Q: What does DFT (PBEsol) give for Al₂Ga₂PAs₂Sb (space group P1)?
A: The volume is 23.5 Å³ per atom.

Task: estimate the EAM (force field) result for Ta₄AlW₅ (space group P4/mmm).
Answer: volume 16.8 Å³ per atom

Q: What does PET-OMAD-S (machine-learned potential) give for PdAu₂In (space group P4/mmm)?
A: The volume is 16.9 Å³ per atom.

Q: What does vdW-DF give for NbCu₂ (space group P6/mmm)?
A: The volume is 14.3 Å³ per atom.

Task: estimate the hybrid DFT (HSE06) result for cubic CdO₂ (space group Pa-3).
Answer: volume 12.5 Å³ per atom

Task: estimate the MS-B86bl result for Ba2IrZnO6 (space group Fm-3m) (at 12 GPa) (remark: not the ground state).
Answer: volume 12.6 Å³ per atom

Q: What does hybrid DFT (HSE06) give for Mg₃Pt₆CoNi₂ (space group C2/m)?
A: The volume is 14.5 Å³ per atom.

Task: estimate the SevenNet-0 (machine-learned potential) result for Hf₄InGaC₂ (space group P-6m2).
Answer: volume 17.3 Å³ per atom

Task: estimate the DFT (PBEsol) result for Ru₄Cu₃NiP₄ (space group P-43m).
Answer: volume 13.0 Å³ per atom

Q: What does DFT (r2SCAN) give for Hf₃Cu₂ (space group I4/mmm) (pressure: 4 GPa)?
A: The volume is 17.3 Å³ per atom.

Q: What does DFT-LDA give for 2H-TaS₂?
A: The volume is 17.9 Å³ per atom.
In experiments on it, the volume is 19.18 Å³/atom (diffraction).

Q: What does hybrid DFT (HSE06) give for TiWNi₂Zn₂ (space group P-3m1)?
A: The volume is 13.1 Å³ per atom.

Q: What does hybrid DFT (HSE06) give for HgCd₂SSe₂ (space group Cm)?
A: The volume is 27.9 Å³ per atom.

Task: estimate the DFT-LDA result for In₂Ga₂N₃As (space group Pmm2).
Answer: volume 15.6 Å³ per atom

Task: estimate the DFT (r2SCAN) result for PtCoSi₂ (space group P2₁).
Answer: volume 12.5 Å³ per atom

Q: What does EAM (force field) give for ZrPt2Ni (space group P4/mmm) (remark: doubtful: it relaxed to a cell whose proportions differ from the given one's by over 8%)?
A: The volume is 15.7 Å³ per atom.